compound, space group, system, method, result, measured
hexagonal Ni₃In, -, external pressure of 4 GPa, PBEsol, density of states within about 0.2 eV of the Fermi level 1.130 states/eV per atom; spin polarisation near the Fermi level -35.30 %; largest spin moment on one atom 0.160 μB, -
RuF₂I₂, "Cmmm, orthorhombic", -, r2SCAN+rVV10, volume 23.0 Å³ per atom, -
Au₂SnSb₂, "R3̄m, rhombohedral", +3% isotropic strain within the (0001) plane, MACE-MPA-0 (machine-learned potential), "energy relative to the unstrained cell 5.455 meV/atom; mean in-plane stress, positive in tension 1.197 GPa", -
ZrS₂, -, "two-dimensional structure, fixed SnS₂ cell", MS2, ionization potential 6.73 eV, -
AuZnGa₂, "Cmcm, orthorhombic", -, r2SCAN, volume 17.4 Å³ per atom, -
Cu₄SrCS, "P6̄m2, hexagonal", -, r2SCAN, volume 17.3 Å³ per atom, -
EuGe2-type BaSi₂, -, uniaxial strain ε = +1.6% along [112̄0], r2SCAN, "density of states within about 0.2 eV of the Fermi level 0.288 states/eV per atom; mean Fermi velocity 5.717 10⁵ m/s; energy relative to the unstrained cell 1.616 meV/atom; uniaxial stress, positive in tension 1.388 GPa", -
C₅H₈F₄N₂O, "C2/c, monoclinic", -, rVV10, volume 8.7 Å³ per atom, "volume = 9.04 Å³/atom (93 K, diffraction)"
SC16 GaAs, -, uniaxial strain ε = -1.5% along [111], PBEsol, volume 20.6 Å³ per atom, unstrained GaAs (F-43m): volume = 22.59 Å³/atom (diffraction)
CrCo₄Ga₃, "P4/mmm, tetragonal", external pressure of 12 GPa, PET-OMat-S (machine-learned potential), volume 11.2 Å³ per atom, -
Ni4Ag, I4/m, -, SOGGA, density of states within about 0.2 eV of the Fermi level 1.577 states/eV per atom; spin polarisation near the Fermi level -75.92 %; largest spin moment on one atom 0.563 μB, -
PdGeSe₄, "P2/m, monoclinic", +3% isotropic strain within the (100) plane, r2SCAN+D3(BJ), calculated band gap 0.00 eV, -